Calculations on Au₂InLi₄Sn (P4̄m2) (pH: 7) with a Pourbaix diagram (r2SCAN, with tabulated energies of ions and oxides) yield a Gibbs free energy relative to the stable Pourbaix phases at 1.23 V and pH 7 of 2.79 eV atom⁻¹, a fraction of atoms, not counting oxygen and hydrogen, that pass into solution or the gas phase at pH 7 and a potential of 1.23 V of 50 % and a V(O-containing solid products)/V(parent) at pH 7, E = 1.23 V of 0.7.
With a Pourbaix diagram (r2SCAN, with tabulated energies of ions and oxides), we obtain for SrAu (Pm-3m) (pH: 7) a Gibbs free energy relative to the stable Pourbaix phases at 1.23 V and pH 7 of 3.15 eV atom⁻¹, a fraction of atoms, not counting oxygen and hydrogen, that pass into solution or the gas phase at pH 7 and a potential of 1.23 V of 50 % and a V(O-containing solid products)/V(parent) at pH 7, E = 1.23 V of 0.0.
Calculations on PtAlSi (F-43m) (pH: 7) with a Pourbaix diagram (r2SCAN, with tabulated energies of ions and oxides) yield a Gibbs free energy relative to the stable Pourbaix phases at 1.23 V and pH 7 of 5.28 eV atom⁻¹, a fraction of atoms, not counting oxygen and hydrogen, that pass into solution or the gas phase at pH 7 and a potential of 1.23 V of 0.0 % and a V(O-containing solid products)/V(parent) at pH 7, E = 1.23 V of 2.4.
With a Pourbaix diagram (r2SCAN, with tabulated energies of ions and oxides), we obtain for GeS₂Sr (P2₁/m) (pH: 7) a Gibbs free energy relative to the stable Pourbaix phases at 1.23 V and pH 7 of 5.11 eV atom⁻¹, a fraction of atoms, not counting oxygen and hydrogen, that pass into solution or the gas phase at pH 7 and a potential of 1.23 V of 100 % and a V(O-containing solid products)/V(parent) at pH 7, E = 1.23 V of 0.0.
With a Pourbaix diagram (r2SCAN, with tabulated energies of ions and oxides), we obtain for TiNiBe4 (P-6m2) (pH: 7) a Gibbs free energy relative to the stable Pourbaix phases at 1.23 V and pH 7 of 5.65 eV atom⁻¹, a fraction of atoms, not counting oxygen and hydrogen, that pass into solution or the gas phase at pH 7 and a potential of 1.23 V of 17 % and a V(O-containing solid products)/V(parent) at pH 7, E = 1.23 V of 1.4.